1. silver subfluoride (Ag2F) [P-3m1]: r²SCAN volume 14.8 Å³ per atom; vs measured: volume 14.56 Å³/atom (diffraction)
2. Y$_4$BiSb$_3$ [Pm$\bar{3}$m, No. 221]: r²SCAN volume 30.3 Å³ per atom
3. FeCo$_2$ [Cmcm, No. 63]: EAM (force field) volume 11.2 Å³ per atom
4. FeSi (iron monosilicide) [P6$_3$/mmc, No. 194]: SevenNet-l3i5 (machine-learned potential) volume 11.2 Å³ per atom
5. Ga$_2$TeSe [R3m, No. 160]: r²SCAN+D3(BJ)-ATM volume 27.7 Å³ per atom
6. sulvanite-type Cu3TaSe4 [P-43m]: PET-OMat-S (machine-learned potential) volume 23.3 Å³ per atom
7. Hg$_4$TeSe$_3$ [P$\bar{4}$3m, No. 215]: DFT-LDA volume 29.5 Å³ per atom
8. rock salt manganese monoxide: PET-OMat-S (machine-learned potential) (remark: not the ground state) volume 11.5 Å³ per atom; vs measured: volume 10.97 Å³/atom (diffraction)